Formula; Symmetry; Case; Functional; Result; measured
PbTiO3; Pmm2; P substituting for O (site 1 of 3), under +0.75% of biaxial strain in the (100) plane, 1 in 18; PBE; "total spin magnetic moment of the cell 0.922 μB; maximum local spin moment 0.230 μB"; -
(100) PdAg3 surface; No. 139; 6.2-Å-thick slab; revPBE; vacuum work function 4.21 eV; -
(10-10) WMo2 surface; No. 164; 11.5-Å-thick slab; r²SCAN; average DOS within approximately ±0.2 eV of the Fermi level 0.632 states/eV per atom; -
Ta2O5; Cmmm; N substituting for O (site 1 of 3), 20% N; TPSS; "theoretical max. energy gap near EF 0.436 eV; theoretical highest occupied to lowest unoccupied eigenvalue gap 0.000 eV"; Ta2O5 (phase not stated): band gap 4.0 eV (n-type)
TiZrCN; No. 99; substitutional vanadium impurity at the zirconium site (next to 5 C and 1 N), 12.5% V-doped; r²SCAN; average DOS within approximately ±0.4 eV of the Fermi level 0.284 states/eV per atom; -
ZrHfC2; No. 166; -; PBEsol; heat of formation -0.97 eV atom⁻¹; -
HfZrSnSe6; No. 149; -; PBE+D3(BJ); mean atomic volume 25.0 A^3/atom; -
Sr4Te3Se; No. 221; -; PBEsol; "ρ 4.857 g/cm3; avg. NN distance rNN 3.262 angstrom; lattice constant a 6.524 angstrom; average distance between Te and its 6 nearest neighbours 3.262 angstrom; average distance between Se and its 6 nearest neighbours 3.262 angstrom"; -
2H-tungsten disulfide; -; isolated sheet, layer count 1; PBE; ionization potential 5.69 eV; WS2 (R3m): ionisation energy 5.74 eV (film, 1 layer)
c-silicon; -; neutral O_i defect, 32-atom supercell, referenced to the pure elements; PBE; E_f -2.27 eV; -
(100) Al2SeS surface; No. 31; 3.7-Å-thick slab; LDA; ionization potential 5.81 eV; -
MgBi2TiO6; R-3; -; SevenNet-0 (machine-learned potential); heat of formation -2.09 eV atom⁻¹; -
(11-20) Ga2PAs surface; No. 156; 3.9-Å-thick slab; HSE06@PBE; electron affinity 3.51 eV; -
NaNCO; R3m; (11-20) surface, 6.9 Å film; PBEsol; theoretical band-gap energy 4.60 eV; -
Ni2GeSi; No. 4; -; PBE; "lattice constant a 4.655 angstrom; b-axis lattice constant 4.546 angstrom; c-axis lattice parameter 4.708 angstrom; ρ 7.275 g/cm3; avg. NN distance rNN 2.376 angstrom; conventional unit-cell parameter β 92.07 °"; -
Hg2In3GaSe8; No. 5; -; mBJ; conduction-band effective mass 0.18 m₀; -